Computed values

Cu5La2Zn12 (No. 166) by r2SCAN+rVV10 => B0 101 GPa
BeNa2O4Si (No. 14) by DFT (r2SCAN) => B0 94 GPa
Al8Be8N24Si7V (No. 1) by DFT (r2SCAN) => B0 218 GPa
rock-salt LaSb (Fm-3m) by DFT (r2SCAN) => B0 55 GPa [measured: bulk modulus = 71.5 GPa (powder, high-pressure X-ray diffraction)]
MnSb2V (No. 164) by DFT (r2SCAN) => B0 73 GPa
SeTeZn2 (No. 115) by r2SCAN+rVV10 => B0 59 GPa
CHf6 (No. 162) by DFT (r2SCAN) => B0 124 GPa
KLiMgTe2 (No. 10) by DFT (r2SCAN) => B0 23 GPa
hexagonal GaS by DFT (r2SCAN) => B0 24 GPa [measured: bulk modulus = 37 GPa]
AlSc3Zn2 (No. 65) by DFT (r2SCAN) => B0 82 GPa
GeSc2 (No. 62) by DFT (r2SCAN) => B0 73 GPa
Nb2Se (No. 12) by DFT (PBEsol) => B0 134 GPa